With r2SCAN, we obtain for PbZn(SO4)2 in R-3 a calculated lowest direct energy gap with spin–orbit effects of 4.38 eV.

Calculations on BaH2TeO2F4 in Pmn21 with r2SCAN yield a calculated lowest direct energy gap with spin–orbit effects of 5.30 eV. In the lab, it shows an optical gap of 5.9 eV.

With r2SCAN, we obtain for Ca6N3ICl2 in P-3m1 a calculated lowest direct energy gap with spin–orbit effects of 2.75 eV.

With r²SCAN+rVV10, we obtain for Ba2ZnTe2F2 in P-4m2 a calculated lowest direct energy gap with spin–orbit effects of 1.70 eV.

Calculations on LaAgSn2Se4 in P2/m with r²SCAN+rVV10 yield a calculated lowest direct energy gap with spin–orbit effects of 0.99 eV.

Calculations on CaAu2F8 in P4/mcc with r2SCAN yield a calculated lowest direct energy gap with spin–orbit effects of 2.55 eV.

With r2SCAN, we obtain for Ra2HgF6 in Immm a calculated lowest direct energy gap with spin–orbit effects of 3.43 eV.

With r²SCAN+rVV10, we obtain for (NH4)4(H6TeO6)2(P4O12)·2H2O in P-1 a calculated lowest direct energy gap with spin–orbit effects of 4.91 eV.

Calculations on CaHgCl2 in R-3m with r²SCAN+rVV10 yield a calculated lowest direct energy gap with spin–orbit effects of 3.45 eV.

With r2SCAN, we obtain for HfTiO4 in I41/a a calculated lowest direct energy gap with spin–orbit effects of 3.84 eV.

With r²SCAN+rVV10, we obtain for Cs2Cu2Te3 in P-1 a calculated lowest direct energy gap with spin–orbit effects of 0.68 eV.

With r2SCAN, we obtain for Ca2SnS3 in P-3m1 a calculated lowest direct energy gap with spin–orbit effects of 1.94 eV.

Calculations on Na3BaSr2Bi3 in Amm2 with r²SCAN+rVV10 yield a calculated lowest direct energy gap with spin–orbit effects of 0.48 eV.

With r²SCAN+rVV10, we obtain for C16H8F4I2N4 in P-1 a calculated lowest direct energy gap with spin–orbit effects of 1.53 eV.

With r²SCAN+rVV10, we obtain for AgHg2RhF8 in P2/m a calculated lowest direct energy gap with spin–orbit effects of 0.66 eV.

Calculations on Rb2PbNb2O7 in Imm2 with r2SCAN yield a calculated lowest direct energy gap with spin–orbit effects of 3.53 eV.

Calculations on cubic K2SnCl6 with r²SCAN+rVV10 yield a calculated lowest direct energy gap with spin–orbit effects of 2.84 eV.

Calculations on BaSrSnBr6 in P42nm with r²SCAN+rVV10 yield a calculated lowest direct energy gap with spin–orbit effects of 3.54 eV.

Calculations on Ba4GeI4 in C2/m with r²SCAN+rVV10 yield a calculated lowest direct energy gap with spin–orbit effects of 0.49 eV.

With r2SCAN, we obtain for Rb2KIF6 in P-1 a calculated lowest direct energy gap with spin–orbit effects of 3.68 eV.

Calculations on Rb2NaTl3I6 in C2/m with r²SCAN+rVV10 yield a calculated lowest direct energy gap with spin–orbit effects of 2.89 eV.

Calculations on NaIO3 in Pnma with r2SCAN yield a calculated lowest direct energy gap with spin–orbit effects of 4.38 eV.

Calculations on Cs3NaHg2H8 in P-3m1 with r2SCAN yield a calculated lowest direct energy gap with spin–orbit effects of 3.42 eV.

Calculations on Tl3TeBr7 in Cm with r²SCAN+rVV10 yield a calculated lowest direct energy gap with spin–orbit effects of 1.76 eV.